{"formula": "Hf2ZrTiO8", "sg": "P-4m2", "xc": "PBE0", "theoretical E_gap [eV]": 4.54}
{"formula": "AlB2-type HfB2", "sg": "P6/mmm", "xc": "r2SCAN meta-GGA", "mean density of states in a window of roughly ±0.2 eV centred on EF [states/eV per atom]": 0.095, "modulus of rigidity (Hill average) [GPa]": 256.3, "E_Hill [GPa]": 579.7, "stiffness matrix element C11 [GPa]": 628.5, "stiffness matrix element C12 [GPa]": 64.51, "stiffness matrix element C13 [GPa]": 126.9, "lab value": "shear modulus = 236 GPa (hexagonal, average shear modulus), Young's modulus = 500 GPa (298 K)"}
{"formula": "ScB5P6", "sg": "Amm2", "xc": "PBE+D3(BJ)", "mean density of states in a window of roughly ±0.4 eV centred on EF [states/eV per atom]": 0.235}
{"formula": "InGa5P3As3", "sg": "Cm", "case": "-2.25% biaxial strain in the (001) plane", "xc": "GFN1-xTB (tight binding)", "strain energy [meV per atom]": 8.919, "average of the two in-plane principal stresses (tension taken as positive) [GPa]": -2.788}
{"formula": "4H-SiC", "sg": "P6_3mc", "case": "biaxially strained by -1% in the (0001) plane", "xc": "DFT-LDA", "cell volume per atom [Å^3/atom]": 9.9, "lab value": "unstrained SiC (27-layer polytype, R3m): volume = 10.34 Å³/atom (diffraction)"}
{"formula": "AlGaNAs", "sg": "P3m1", "case": "with the lattice vectors of GaAlNP", "xc": "PET-MAD-S 1.6 (machine-learned potential)", "remark": "without LO-TO splitting", "highest-frequency Γ mode without LO–TO splitting [cm⁻¹]": 600}
{"formula": "ZrHf2Se6", "sg": "P-3m1", "case": "biaxially strained by -2.4% in the (0001) plane", "xc": "PBE0", "remark": "doubtful: the step to a band edge, which was taken from another method's bands, may not hold here", "theoretical minimum vertical band gap [eV]": 2.317}
{"formula": "PtMoSe4", "sg": "C2/m", "xc": "rev-vdW-DF2", "mean density of states in a window of roughly ±0.2 eV centred on EF [states/eV per atom]": 0.544}
{"formula": "Cr2Ti3N5", "sg": "C2/m", "case": "(010)-plane biaxial strain: +1.6%, cell clamped out of plane", "xc": "DFT (PBE)", "mean density of states in a window of roughly ±0.2 eV centred on EF [states/eV per atom]": 0.381, "spin polarization around the Fermi energy [%]": -9.07, "largest atomic spin magnetic moment [μB]": 2.476}
{"formula": "theta-Al2O3", "case": "at 5 GPa", "xc": "DFT (PBEsol)", "theoretical minimum vertical band gap [eV]": 4.976, "lab value": "Al2O3 (α, R-3c) at ambient pressure: band gap = 8.7 eV (single crystal)"}
{"formula": "Ga2Se2Te", "case": "freestanding sheet, with the lattice vectors of Sb2Se2Te", "xc": "DFT (PBE)", "remark": "doubtful", "mean density of states in a window of roughly ±0.2 eV centred on EF [states/eV per atom]": 0.492}
{"formula": "Cr2IBr5", "case": "sheet, -2% biaxial strain in its plane", "xc": "PET-OMat-S (machine-learned potential)", "strain energy [meV per atom]": 4.586, "avg. in-plane σ2D (tension > 0) [N/m]": -0.825}